DFT results

According to DFT-PBEsol, Ta2NbN3 [Cm] (biaxial ε_∥ = +1%, (001) plane) has a cell parameter a of 7.734 Å, a b lattice parameter of 2.958 Å, a unit-cell edge length c of 5.799 Å, a ρ of 12.73 g cm⁻³, an average nearest-neighbor distance of 2.206 Å and a shortest Ta–X distance (X in the first shell) of 2.197 Å.

At the DFT-PBEsol level, Pt8In2Te [P4/mmm] shows a cell parameter a of 4.012 Å, a unit-cell edge length c of 11.51 Å, a ρ of 17.18 g cm⁻³ and an average nearest-neighbor distance of 2.755 Å.

At the DFT-PBEsol level, Pd4GeSi [C2/m] (biaxial ε_∥ = -1.2%, (001) plane) shows a cell parameter a of 7.112 Å, a b lattice parameter of 3.890 Å, a unit-cell edge length c of 7.238 Å, a ρ of 9.419 g cm⁻³, an average nearest-neighbor distance of 2.444 Å and a shortest Pd–X distance (X in the first shell) of 2.433 Å.

At the DFT-r2SCAN level, InGa3As3Sb [Cm] shows a cell parameter a of 13.82 Å, a b lattice parameter of 4.172 Å, a unit-cell edge length c of 7.233 Å, a ρ of 5.418 g cm⁻³, an average nearest-neighbor distance of 2.503 Å and a ∠(a, c) of the conventional cell of 99.79 °.

At the PBE+D3(BJ) level, NbWS2Se2 [P-6m2] shows a cell parameter a of 3.290 Å, a unit-cell edge length c of 12.27 Å, a ρ of 7.199 g cm⁻³, an average nearest-neighbor distance of 2.500 Å, a shortest Nb–X distance (X in the first shell) of 2.463 Å and a longest Nb–X distance (X = first-shell neighbor) of 2.463 Å.

According to DFT-PBE, HgZnS2 [P3m1] has a cell parameter a of 4.023 Å, a unit-cell edge length c of 6.686 Å, a ρ of 5.850 g cm⁻³ and an average nearest-neighbor distance of 2.420 Å.

At the DFT-r2SCAN level, CsInMo2O8 [P-3m1] shows a cell parameter a of 5.888 Å, a unit-cell edge length c of 8.090 Å, a ρ of 3.881 g cm⁻³ and an average nearest-neighbor distance of 1.914 Å.

According to PBE+D3(BJ), HfSnCl8 [P2] (-3% uniaxial strain parallel to [100]) has a cell parameter a of 6.001 Å, a b lattice parameter of 7.473 Å, a unit-cell edge length c of 6.253 Å, a ρ of 3.579 g cm⁻³, an average nearest-neighbor distance of 2.385 Å and a shortest Hf–X distance (X in the first shell) of 2.316 Å.

According to DFT-PBEsol, Ag2AsO3F [C2/c] (-3% uniaxial strain along [100]) has a cell parameter a of 9.474 Å, a b lattice parameter of 5.465 Å, a unit-cell edge length c of 15.28 Å, a ρ of 6.037 g cm⁻³, an average nearest-neighbor distance of 1.880 Å and a shortest Ag–X distance (X in the first shell) of 2.270 Å.

At the DFT-PBEsol level, L12 Fe3Ga [Pm-3m] shows a cell parameter a of 3.599 Å, a ρ of 8.448 g cm⁻³ and an average nearest-neighbor distance of 2.545 Å. When Fe3Ga (Pm-3m) is measured, a = 3.701 Å (diffraction).

At the DFT (LDA) level, Ta2O5 (tantala) [Pmm2] shows a cell parameter a of 3.786 Å, a b lattice parameter of 7.198 Å, a unit-cell edge length c of 6.121 Å, a ρ of 8.798 g cm⁻³, an average nearest-neighbor distance of 1.911 Å and a shortest Ta–X distance (X any atom) of 1.899 Å. As measured, Ta2O5 (rhombic) has a density of 8.2 g/cm³.

According to DFT-PBE, NbVO5 [Cc] (+1.5% uniaxial strain parallel to [001]) has a cell parameter a of 12.39 Å, a b lattice parameter of 4.826 Å, a unit-cell edge length c of 5.673 Å, a ρ of 4.515 g cm⁻³, an average nearest-neighbor distance of 1.782 Å and a shortest Nb–X distance (X in the first shell) of 1.823 Å.

According to DFT-PBEsol, Ce2YScO6 [P3m1] (under 4 GPa pressure) has a cell parameter a of 3.658 Å, a unit-cell edge length c of 11.33 Å, a ρ of 6.449 g cm⁻³, an average nearest-neighbor distance of 2.218 Å, a shortest O–X distance (X in the first shell) of 2.012 Å and a longest O–X distance (X = first-shell neighbor) of 3.001 Å.

According to DFT-PBE, Tm2RuCo2Ga9 [Cmcm] has a cell parameter a of 12.63 Å, a b lattice parameter of 7.508 Å and a unit-cell edge length c of 9.461 Å.

According to DFT-PBE, Ba2BiTaO6 [P4/mmm] (under 12 GPa pressure) has a cell parameter a of 4.213 Å, a unit-cell edge length c of 8.439 Å, a ρ of 8.430 g cm⁻³, an average nearest-neighbor distance of 2.224 Å, a shortest Ba–X distance (X in the first shell) of 2.976 Å and a longest Ba–X distance (X = first-shell neighbor) of 2.987 Å.

According to DFT-r2SCAN, Hf5ZrN6 [P2/m] (-0.5% uniaxial strain parallel to [010]) has a cell parameter a of 5.557 Å, a b lattice parameter of 3.178 Å, a unit-cell edge length c of 7.854 Å, a ρ of 12.78 g cm⁻³, an average nearest-neighbor distance of 2.241 Å and a shortest N–X distance (X in the first shell) of 2.215 Å.